Computed values

Compound & Space group & Case & observed & Method & Remark & Result \\
\hline
trigonal InBN$_2$ & P3m1, trigonal & - & - & GW (G₀W₀@PBE) & - & theoretical lowest direct bandgap 1.563 eV \\
tetragonal Pb$_3$SnTi$_2$O$_9$ & P4/mmm, tetragonal & - & - & r2SCAN & - & theoretical E$_{gap}$ 2.1 eV \\
monoclinic V$_2$SeS & C2/m, monoclinic & uniaxial strain ∥ [010]: -1.5% & - & PET-MAD-S 1.6 (machine-learned potential) & - & volume 14 Å³ per atom \\
ilmenite-type MgSnO$_3$ & - & external pressure of 2.5 GPa & - & r2SCAN & - & theoretical lowest direct bandgap 3.786 eV \\
triclinic SnGeSi$_2$O$_8$ & P1, triclinic & (001)-plane biaxial strain: +3% & - & HSE06@PBE & - & theoretical E$_{gap}$ 4.9 eV \\
tetragonal HfTiO$_4$ & I$\bar{4}$m2, tetragonal & uniaxially strained by +3% along [001], zero transverse strain & HfTiO4 (orthorhombic, Pbcn): refractive index 2.2 (film, at 550 nm, annealed, XPS Hf:Ti 0.38:0.62) & PBEsol & - & wavenumber of the lowest-lying optical phonon at the Brillouin zone centre (negative if imaginary) -123.4 cm-1; mean clamped-ion dielectric constant 5.415; orientationally averaged refractive index in the long-wavelength limit 2.327; optical anisotropy Δn (n$_e$ − n$_o$) -0.139 \\
rhombohedral RuIrSi$_4$ & R$\bar{3}$m, rhombohedral & - & - & PBEsol & - & DOS within ~0.2 eV of E$_F$ 0.397 states/eV per atom \\
PtZrSnSe$_6$ & - & two-dimensional structure, in the unit cell of HfZrSnSe$_6$ & - & LDA & - & IP 6.0 eV \\
CdMn2ZnS4 & Pm & - & - & MACE-MPA-0 (machine-learned potential) & not the ground state & G$_{Hill}$ 14.95 GPa; Young's modulus (Voigt–Reuss–Hill average) 40.79 GPa \\
tetragonal SrCaTi$_2$O$_6$ & P4mm, tetragonal & - & - & MACE-MPA-0+D3(BJ) (machine-learned potential) & - & heat of formation -3.4 eV per atom \\
hexagonal AlN & P6$_3$/mmc, hexagonal & uniaxial strain ∥ [11$\bar{2}$0]: -0.75% & - & PBEsol+D3 & - & orientationally averaged effective hole mass (harmonic average) 0.679 m₀; energy relative to the unstrained structure 0.837 meV atom⁻¹; uniaxial normal stress (compression negative) -4.332 GPa \\
trigonal NaLi$_2$H$_3$ & P$\bar{3}$m1, trigonal & uniaxial strain ∥ [11$\bar{2}$0]: -1% & - & GW (G₀W₀@PBE) & - & theoretical lowest direct bandgap 5.867 eV \\
cubic KNaGeF$_6$ & F$\bar{4}$3m, cubic & - & - & PBE & doubtful & orientationally averaged effective hole mass (harmonic average) 4.856 m₀ \\
hexagonal La$_2$O$_2$S & P$\bar{3}$m1, trigonal & +2.4% biaxial strain parallel to (10$\bar{1}$0), zero out-of-plane strain & - & PBEsol & - & static dielectric constant 19 \\
In3GaP4 & P-43m & -3% uniaxial strain along [111] & - & PET-MAD-S 1.6 (machine-learned potential) & - & volume 24 Å³ per atom \\
orthorhombic ScAlPAs & Pmn2$_1$, orthorhombic & in the unit cell of InAlPAs & - & TPSS & - & theoretical E$_{gap}$ 1.5 eV \\
Cd2TiSiO6 & Fm-3m & - & - & PW91 & - & volume 10 Å³ per atom \\
1T-HfS$_2$ & - & - & highest zone-centre phonon 340.2 cm⁻¹ (1T, 300 K, Raman scattering) & PET-OMat-S+D3(BJ) (machine-learned potential) & without LO-TO splitting & top zone-centre optical mode 334 cm-1 \\
GaTe & - & sheet, +1.5% uniaxial strain along a shortest lattice vector, other dimensions held & - & rSCAN & - & IP 5.6 eV \\
rhombohedral Sc$_2$O$_3$ & R$\bar{3}$c, rhombohedral & - & Sc2O3 (Ia-3): formation enthalpy -1909.9 kJ/mol (298 K) & PBEsol & - & heat of formation -3.6 eV per atom \\
Pb3ZrHf2O9 & P4/mmm & - & - & PBEsol & - & theoretical lowest direct bandgap 2.367 eV \\
orthorhombic SrZnOTe & Cmcm, orthorhombic & - & - & SevenNet-l3i5 (machine-learned potential) & - & G$_{Hill}$ 22.38 GPa; Young's modulus (Voigt–Reuss–Hill average) 57.88 GPa; ν$_{VRH}$ 0.293; longitudinal sound velocity v$_l$ (polycrystalline) 3.734 km/s; polycrystalline transverse sound velocity 2.021 km/s; Debye temperature derived from elastic moduli 237.9 K \\
B2 LuAu & - & - & volume 21.35 Å³/atom (diffraction) & AM05 & - & volume 21 Å³ per atom \\
zinc-blende CdTe & - & uniaxial strain ∥ [111]: +1% & unstrained CdTe (zincblende, F-43m): band gap 1.56 eV (300 K) & revPBE & - & theoretical E$_{gap}$ 0.8 eV \\
monoclinic RuNi$_3$GeSi$_3$ & Pm, monoclinic & - & - & LDA & - & DOS within ~0.2 eV of E$_F$ 0.237 states/eV per atom \\
tetragonal MgPd$_2$Sn$_2$ & P4/nmm, tetragonal & - & - & WC & doubtful & DOS within ~0.2 eV of E$_F$ 0.410 states/eV per atom \\
monoclinic Pt$_3$IrGeSi$_3$ & Pm, monoclinic & - & - & PBE & - & DOS within ~0.2 eV of E$_F$ 0.260 states/eV per atom \\
orthorhombic Zn$_2$CdTe$_3$ & Cmc2$_1$, orthorhombic & - & - & MACE-MPA-0 (machine-learned potential) & - & wavenumber of the lowest-lying optical phonon at the Brillouin zone centre (negative if imaginary) 36.96 cm-1 \\
FePtNi2 & F-43m & - & - & MACE-MPA-0 (machine-learned potential) & - & volume 13 Å³ per atom \\
AgTaO3 & R-3c & -0.75% uniaxial strain along [0001] & - & revTPSS & - & average electron effective mass 0.45 m₀ \\
rhombohedral NiCoAl$_2$ & R3m, rhombohedral & - & - & PET-OMat-S (machine-learned potential) & - & wavenumber of the lowest-lying optical phonon at the Brillouin zone centre (negative if imaginary) 110.1 cm-1 \\
orthorhombic Ta$_3$Hf$_5$Si$_8$ & Pmm2, orthorhombic & - & - & PET-OMat-S (machine-learned potential) & - & wavenumber of the lowest-lying optical phonon at the Brillouin zone centre (negative if imaginary) -77.04 cm-1 \\